- ordered Cd0.5Zn0.5S in P3m1: HSE06@PBE calculated smallest direct gap 2.172 eV
- Pb2CdSn3Te6 in P4/mmm, +1% uniaxial strain along [110], other dimensions held: HSE06 calculated band gap 0.00 eV
- MoReTe4 in P-6m2: PBE density of states within about 0.2 eV of the Fermi level 0.587 states/eV per atom, spin polarisation near the Fermi level 17.80 %, largest spin moment on one atom 0.358 μB
- ordered InAs0.5Sb0.5 in P-4m2: vdW-DF-cx formation energy -0.10 eV per atom
- GeBi2Se2Te2, freestanding sheet: PBE calculated band gap 0.33 eV
- zinc-blende CdTe: LDA Poisson's ratio (Hill average) 0.349, longitudinal speed of sound in a polycrystal 3.320 km/s, transverse speed of sound in a polycrystal 1.600 km/s, elastic Debye temperature 166.0 K [experiment: Poisson's ratio = 0.41 (zincblende), longitudinal speed of sound = 3.08 km/s, transverse speed of sound = 1.7 km/s (zincblende, 300 K), Debye temperature = 160 K (calorimetric, limit T to 0 K)]
- tetragonal WO3 in P4/nmm: PET-MAD-S 1.6 (machine-learned potential) volume 13.9 Å³ per atom [experiment: volume = 13.83 Å³/atom (diffraction)]
- SnPt2S6 in P-3m1: PET-OMat-S+D3(BJ) (machine-learned potential) shear modulus (Hill average) 34.12 GPa, Young's modulus (Hill average) 83.26 GPa, elastic constant C11 176.4 GPa, elastic constant C12 51.03 GPa, elastic constant C13 25.49 GPa, elastic constant C33 34.33 GPa
- HgIn in R-3m: PET-OMAD-S (machine-learned potential) volume 24.5 Å³ per atom [experiment: volume = 24.12 Å³/atom (diffraction)]
- V6CoNi in Pm-3: MACE-MPA-0 (machine-learned potential) volume 12.5 Å³ per atom
- WMoN2 in P3m1: PBEsol volume 9.9 Å³ per atom
- LuCo7O12 in Immm: r2SCAN net magnetic moment 0.10 μB per atom
- 1T-HfSe2: r2SCAN+rVV10 volume 25.2 Å³ per atom
- LaAl6 in Pm-3m: WC volume 31.4 Å³ per atom
- zinc-blende GaSb in F-43m, +1.5% uniaxial strain along [110]: PBE density 5.257 g/cm³, mean distance to the nearest neighbour 2.692 Å, shortest distance from Ga to its first shell of neighbours 2.692 Å, longest distance from Ga to its first shell of neighbours 2.705 Å, mean transverse strain -0.348 % [experiment: unstrained GaSb (zincblende, F-43m): density = 5.6 g/cm³ (300 K)]
- GaSc5N6 in P-6m2: PBEsol lowest optical phonon at the zone centre (negative if imaginary) 126.2 cm⁻¹
- CaCH2O3Cl in C2/m: PBEsol (remark: doubtful) hole mass (harmonic mean over directions) 2.790 m_e
- Ga4TeSeS2, freestanding sheet: HSE06@PBE (remark: doubtful) electron affinity 3.45 eV
- rock-salt ScAs in Fm-3m: r2SCAN density of states within about 0.2 eV of the Fermi level 0.107 states/eV per atom
- antifluorite K2O: r2SCAN volume 21.6 Å³ per atom [experiment: volume = 22.22 Å³/atom (diffraction)]
- KEuAu2As2 in P-3m1: PBE largest spin moment on one atom 6.882 μB
- MoSSe, freestanding sheet: HSEsol (remark: doubtful) ionization potential 5.76 eV
- ordered In0.5Sc0.5N in P3m1: SevenNet-0 (machine-learned potential) shear modulus (Hill average) 43.41 GPa, Young's modulus (Hill average) 117.4 GPa, elastic constant C11 201.8 GPa, elastic constant C12 111.6 GPa, elastic constant C13 105.7 GPa, elastic constant C33 154.9 GPa
- WHfSSe3 in P3m1: r2SCAN+D3(BJ) formation energy -1.01 eV per atom